DFT results

According to GFN1-xTB (tight binding), InGaN2 [P3m1] has an average volume per atom of 15.0 A^3/atom.

At the PBEsol level, In2SbAs [No. 8] (R3m configuration) shows an average volume per atom of 31.4 A^3/atom.

At the SCAN level, Al3NP2 [No. 156] shows an average volume per atom of 16.8 A^3/atom.

At the r2SCAN level, Pd2AuBi [No. 225] shows an average volume per atom of 18.2 A^3/atom.

At the SevenNet-0 (machine-learned potential) level, Au5CuSn6 [No. 164] shows an average volume per atom of 23.1 A^3/atom.

At the PET-OMAD-S (machine-learned potential) level, SnSi7C8 [No. 156] (biaxial ε_∥ = -0.8%, (0001) plane) shows an average volume per atom of 10.9 A^3/atom.

At the PBE+D3(BJ) level, HgZnSSe [P3m1] shows an average volume per atom of 24.7 A^3/atom.

According to PET-OMat-S (machine-learned potential), CePdBi [No. 216] has an average volume per atom of 26.9 A^3/atom.

Experimentally, Se (P3121) has a volume of 27.26 Å³/atom (diffraction). According to PET-OMat-S (machine-learned potential), trigonal Se [No. 152] has an average volume per atom of 29.8 A^3/atom.

According to PBEsol, CdHgSe2 [No. 115] has an average volume per atom of 28.5 A^3/atom.

At the PBEsol level, In6PNAs4 [No. 25] (biaxial ε_∥ = +1.2%, (001) plane) shows an average volume per atom of 25.4 A^3/atom.

According to revPBE, Ba2BiNbO6 [No. 123] has an average volume per atom of 16.7 A^3/atom.

According to LDA, In2GaAlO6 [No. 187] has an average volume per atom of 10.9 A^3/atom.

According to PBE+D3(BJ), ZrSSe [P-6m2] has an average volume per atom of 22.8 A^3/atom.

At the PBE level, Heusler TiRu2Al [Fm-3m] shows an average volume per atom of 14.1 A^3/atom.

At the SevenNet-l3i5 (machine-learned potential) level, SnGeS2 [R-3m] shows an average volume per atom of 22.7 A^3/atom.

At the rigid-ion Morse (force field) level, BaSrTi2O6 [No. 123] (biaxial ε_∥ = -1%, (110) plane) shows an average volume per atom of 12.3 A^3/atom.

At the GFN1-xTB (tight binding) level, WMoSe4 [No. 187] shows an average volume per atom of 19.3 A^3/atom.

At the MACE-MPA-0 (machine-learned potential) level, Sr2NbPbO6 [No. 123] shows an average volume per atom of 15.4 A^3/atom.

According to PET-OMAD-S (machine-learned potential), SnPbGe2 [No. 115] has an average volume per atom of 30.1 A^3/atom.

Measurements on unstrained SrZn2Sb2 (P-3m1) find a volume of 27.06 Å³/atom (diffraction). At the r2SCAN level, SrZn2Sb2 [No. 164] (+1.5% strain applied along the [11-20] axis) shows an average volume per atom of 27.5 A^3/atom.

Measurements on Sb2S3 (Pnma) find a volume of 24.33 Å³/atom (225 K, diffraction). At the PBE+D3(BJ) level, Sb2S3 [C2/m] shows an average volume per atom of 23.8 A^3/atom.

At the r2SCAN level, TaNb3N4 [No. 166] shows an average volume per atom of 10.7 A^3/atom.

At the rVV10 level, SnReTe4 [P-6m2] (at 3 GPa) shows an average volume per atom of 27.7 A^3/atom.